DFT results

Within DFT-r2SCAN, CaPdIn4 [Cmcm] is found to have a shear modulus μ of 27.1 GPa, a Young's modulus of 70.9 GPa, a ν of 0.31, a D_calc of 7.10 g cm⁻³, a modulus of hydrostatic compression of 60.9 GPa and an A^U of 0.65.

Within DFT-r2SCAN, Sc2PtSe [Cmcm] is found to have a shear modulus μ of 40.3 GPa, a Young's modulus of 107 GPa, a ν of 0.32, a D_calc of 7.65 g cm⁻³, a modulus of hydrostatic compression of 99.6 GPa and an A^U of 1.3.

Within DFT-r2SCAN, Sc4Ir2CuZn [R-3m] is found to have a shear modulus μ of 47.8 GPa, a Young's modulus of 128 GPa, a ν of 0.34, a D_calc of 8.45 g cm⁻³, a modulus of hydrostatic compression of 131 GPa and an A^U of 0.51.

mullite-type LaMn2O5 was studied in r2SCAN+U, where its shear modulus μ equals 74.5 GPa, its Young's modulus equals 193 GPa, its ν equals 0.30, its D_calc equals 5.67 g cm⁻³, its modulus of hydrostatic compression equals 155 GPa and its A^U equals 0.35.

Within DFT-r2SCAN, Y6GeAs5 [C2/m] is found to have a shear modulus μ of 46.0 GPa, a Young's modulus of 116 GPa, a ν of 0.26, a D_calc of 5.47 g cm⁻³, a modulus of hydrostatic compression of 79.3 GPa and an A^U of 0.93.

CaLaBi6 [P4/mmm] was studied in r2SCAN+rVV10, where its shear modulus μ equals 12.7 GPa, its Young's modulus equals 35.4 GPa, its ν equals 0.39, its D_calc equals 9.75 g cm⁻³, its modulus of hydrostatic compression equals 55.1 GPa and its A^U equals 1.9.

layered perovskite Sr2RuO4 [I4/mmm] was studied in DFT-r2SCAN, where its shear modulus μ equals 78.1 GPa, its Young's modulus equals 199 GPa, its ν equals 0.27, its D_calc equals 5.88 g cm⁻³, its modulus of hydrostatic compression equals 146 GPa and its A^U equals 0.44. In experiments on Sr2RuO4 (I4/mmm), the shear modulus is 66.79 GPa (single crystal, 295 K) and the density is 5.911 g/cm³ (K2NiF4 type).

Sr2Ru2CP2 [C2/m] was studied in DFT-r2SCAN, where its shear modulus μ equals 48.5 GPa, its Young's modulus equals 123 GPa, its ν equals 0.27, its D_calc equals 5.64 g cm⁻³, its modulus of hydrostatic compression equals 88.3 GPa and its A^U equals 0.64.